Crystal	Space group	Case	Theory	Remark	Result	experiment
LuFe2O4	R-3m	-	DFT (PBEsol)	-	magnetic moment 1.29 μB per atom	net moment 0.414 μB/atom (a saturated moment, from the magnetisation)
Ag3V	Pm-3m, No. 221	-	hybrid DFT (HSE06)	-	computed band gap 0.00 eV	-
AlGa5N2Sb4	P3m1, No. 156	on the lattice of Ga5AlN2As4	hybrid DFT (HSE06)	-	density of states within about 0.4 eV of the Fermi level 0.107 states/eV per atom	-
VTaSi3C5	Cm, No. 8	-	EV93	-	density of states within about 0.2 eV of the Fermi level 0.290 states/eV per atom; spin polarisation near the Fermi level 52.49 %; largest spin moment on one atom 0.531 μB	-
CdSiN2	R-3m, No. 166	on the lattice of CdCN2	hybrid DFT (HSE06)	-	density of states within about 0.2 eV of the Fermi level 0.087 states/eV per atom	-
Zr3ScPt4Pd8	I4/mmm	-	GAM	-	volume 16.7 Å³ per atom	-
La2CF2	R-3m, No. 166	-	rev-vdW-DF2	-	computed band gap 0.79 eV	-
V3WO8	Cmmm, No. 65	+1% biaxial strain in the (001) plane	DFT (r2SCAN)	-	lattice constant a 6.539 Å; lattice constant b 6.632 Å; lattice constant c 5.800 Å; density 6.134 g/cm³; mean distance to the nearest neighbour 1.929 Å; shortest distance from W to its first shell of neighbours 1.931 Å	-
SrRu2Ga5	Immm	-	CHGNet 0.3.0 (machine-learned potential)	doubtful: it relaxed to a cell whose proportions differ from the given one's by over 8%	volume 19.3 Å³ per atom	-
hexagonal indium nitride	-	+1.12% shear strain between [1-100] and [11-20]	hybrid DFT (HSE06)	-	computed band gap 0.71 eV	unstrained InN (P63mc): band gap 0.72 eV
CuAu3Ag2In4Sn2	Fmm2	-	hybrid DFT (HSE06)	-	computed band gap 0.00 eV	-
Pd2Nb	Immm, No. 71	-1.2% biaxial strain in the (001) plane	r2SCAN+SOC	-	volume 15.4 Å³ per atom	-
SnAu2Ni5	I4/mmm, No. 139	-	DFT (PBEsol)	-	formation energy -0.06 eV per atom	-
Cu3Ti5	P4/mmm, No. 123	-	DFT (PBEsol)	-	formation energy -0.10 eV per atom	-
Hf2Ni12Si7	P-3	-	mBEEF	-	density of states within about 0.4 eV of the Fermi level 0.472 states/eV per atom	-
Zn3Co2MgSi2	P3m1, No. 156	-	PET-OMat-S (machine-learned potential)	-	shear modulus (Hill average) 71.91 GPa; Young's modulus (Hill average) 177.8 GPa; elastic constant C11 247.5 GPa; elastic constant C12 101.5 GPa; elastic constant C13 49.92 GPa; elastic constant C33 156.4 GPa	-